Computed values

La2ZnGe3Si3 (Amm2, no. 38); PBEsol; density 5.790 g/cm³; average nearest-neighbor distance ⟨dNN⟩ 2.560 Å; lattice parameter a 4.197 Å; b-axis lattice constant 4.047 Å; length of lattice vector c 21.80 Å; mean distance between the zinc site and the 5 closest atoms 2.475 Å
Ti2NbVO8 (Immm, no. 71), -1.6% biaxial strain in the (010) plane; PBEsol; longest Ti–X distance (X = first-shell neighbor) 1.962 Å; strain along the (010) plane normal 0.577 %
defect chalcopyrite HgAl2Se4, +3% biaxial strain in the (110) plane, other dimensions held; mBJ; computed energy band gap 2.2 eV
Mo4AlSe8 (R3m); PBE; density 6.368 g/cm³; average nearest-neighbor distance ⟨dNN⟩ 2.455 Å; lattice parameter a 7.315 Å; length of lattice vector c 17.60 Å; d_min(Mo–any atom) 2.469 Å
TiWRu2 (P4/mmm, no. 123); PBEsol; K0 280 GPa
γ-dicalcium silicate (Pnma, no. 62), +2.4% biaxial strain in the (010) plane; PBEsol; lattice parameter a 11.47 Å; b-axis lattice constant 6.595 Å; length of lattice vector c 5.193 Å; density 2.913 g/cm³; average nearest-neighbor distance ⟨dNN⟩ 1.846 Å; shortest bond length from Si to its first coordination sphere 1.645 Å; vs observed: Ca2SiO4 (Pnma): a = 11.224, b = 6.778, c = 5.081 Å (diffraction, on the paper's own axes); unstrained Ca2SiO4 (γ (lime olivine), Pnma): density 2.938 g/cm³ (298 K)
Bi3Sb3Se2STe6, atomically thin sheet, +4.5% uniaxial strain in its plane, at right angles to a shortest lattice vector, other dimensions held; PBE (remark: doubtful); conduction band minimum below the vacuum level 5.2 eV
WMo3N4 (P2/m, no. 10); PET-MAD-S 1.6 (machine-learned potential) (remark: without LO-TO splitting); top zone-centre optical mode 593 cm-1
ZrSi5N8 (I-4, no. 82), on the lattice of GeSi5N8; PBE; computed lowest direct bandgap 3.569 eV
Li8SiGeO8 (Amm2, no. 38), +1.6% uniaxial strain along [010], other dimensions held; PBEsol; hole conductivity effective mass (directional harmonic mean) 2.688 m₀; elastic strain energy 0.943 meV per atom; longitudinal stress in uniaxial tension (+) or compression (−) 2.637 GPa
CoAg (P6_3/mmc, no. 194); PBEsol; net magnetic moment μ 0.9 μB per atom
Cu2InGaO4 (P2/m, no. 10); r2SCAN (remark: doubtful: it includes the strain energy of another functional's geometry); formation energy from the elements -1.4 eV atom⁻¹
wurtzite AlP (P63mc), +2% uniaxial strain along [1-100]; PBE0; computed energy band gap 3.2 eV; vs observed: unstrained AlP (zincblende, F-43m): band gap 2.45 eV (298 K, indirect)
W2Mo2GeSi7 (P4mm, no. 99); PBEsol (remark: doubtful: it includes the strain energy of another functional's geometry); formation energy from the elements -0.5 eV atom⁻¹
beta-gallium(II) sulfide, +3% biaxial strain in the (0001) plane; PET-OMAD-S+D3(BJ) (machine-learned potential); lowest ω_opt(Γ) (< 0 if imaginary) 27.69 cm-1
xanthoconite (silver thioarsenite); PBE+D3; conduction-band effective mass 0.97 m₀
Al3As2Sb (P3m1, no. 156); PBE (remark: doubtful: it includes the strain energy of another functional's geometry); formation energy from the elements -0.3 eV atom⁻¹
Cu3NbSe3S (R3m, no. 160); HSE06; computed lowest direct bandgap 2.838 eV
Ag6InSi (P4/mmm, no. 123); PBE; DOS within ~0.2 eV of EF 0.286 states/eV per atom
Cr2MoO9 (Cmmm, no. 65); r2SCAN (remark: doubtful: it includes the strain energy of another functional's geometry); formation energy from the elements -1.5 eV atom⁻¹
MgS2 (R-3m, no. 166), started as C2/m; revPBE+D4 (remark: doubtful); static dielectric constant ε0 9
Ge2CO2, atomically thin sheet, +3% biaxial strain in its plane; PBEsol; conduction band minimum below the vacuum level 5.9 eV
TiTaNb2Co4 (Amm2, no. 38); PBEsol; DOS within ~0.2 eV of EF 0.924 states/eV per atom
Cr2NCl (P3m1, no. 156); PET-OMat-S (machine-learned potential); K0 62 GPa
CoPt3GeSi3 (Pm); r2SCAN+rVV10; V/N 14 Å³ per atom
α-zinc thioaluminate, +1.6% uniaxial strain along [110], other dimensions held; PBE; hole conductivity effective mass (directional harmonic mean) 0.626 m₀; elastic strain energy 2.054 meV per atom; longitudinal stress in uniaxial tension (+) or compression (−) 2.437 GPa
AgMo3 (R-3m, no. 166); r2SCAN; computed energy band gap 0.0 eV
HgZn3S3Se (P3m1, no. 156); PBE; elastic stiffness coefficient c13 36.84 GPa; elastic stiffness coefficient c33 118.0 GPa; elastic stiffness coefficient c44 22.04 GPa
Hg2Cd2O3Se (P4/mmm); PBEsol; density 9.540 g/cm³; average nearest-neighbor distance ⟨dNN⟩ 2.282 Å; lattice parameter a 3.664 Å; length of lattice vector c 9.763 Å; mean distance between the selenium site and the 6 closest atoms 2.638 Å
FeCl2 (C2/m); rev-vdW-DF2 (remark: not the ground state; doubtful); DOS within ~0.4 eV of EF 0.933 states/eV per atom
Sn4GeSi7 (Cm, no. 8), -2% uniaxial strain along [010]; r2SCAN+rVV10; DOS within ~0.4 eV of EF 0.133 states/eV per atom
BaSnSe2Te (R3m, no. 160); rVV10; formation energy from the elements -0.8 eV atom⁻¹